We ran SevenNet-l3i5 (machine-learned potential) on SrPtGa2Sn [I4mm] (at 10 GPa) and found that its atomic volume is 20 Å³ per atom. When Cu2Al3 [P-3m1] (+2.4% uniaxial strain along [1-100]) is calculated with SCAN, the mean density of states in a window of roughly ±0.2 eV centred on EF is 0.249 states/eV per atom. When sanmartinite (ZnWO4) (under 20 GPa pressure) is calculated with HSE06 hybrid DFT, the atomic volume is 10 Å³ per atom. Experiment gives ZnWO4 (P2/c) at ambient pressure a volume of 11.07 Å³/atom (293 K, diffraction). When Mo4GeC2As [P-6m2, No. 187] is calculated with DFT (PBEsol), the atomic volume is 13 Å³ per atom. When GaAlAs2 (gallium aluminum arsenide) [Cm, No. 8] is calculated with PBE0@PBE, the computed Eg is 2.3 eV. We ran r2SCAN meta-GGA on TiSnPtTe6 (titanium tin platinum telluride) [Cm, No. 8] and found that its atomic volume is 31 Å³ per atom. When CO2 [Cmce, No. 64] (under 1 GPa pressure) is calculated with optB86b-vdW, the lowest q = 0 optical phonon frequency ν_opt (minus sign if imaginary) is 77.54 cm⁻¹. We ran DFT (PBEsol) on the Nb-Ni compound NbNi2 [Immm, No. 71] and found that its transverse wave speed cT in a polycrystalline solid is 2.719 km/s and its Debye temperature ΘD from the average sound velocity is 391.4 K.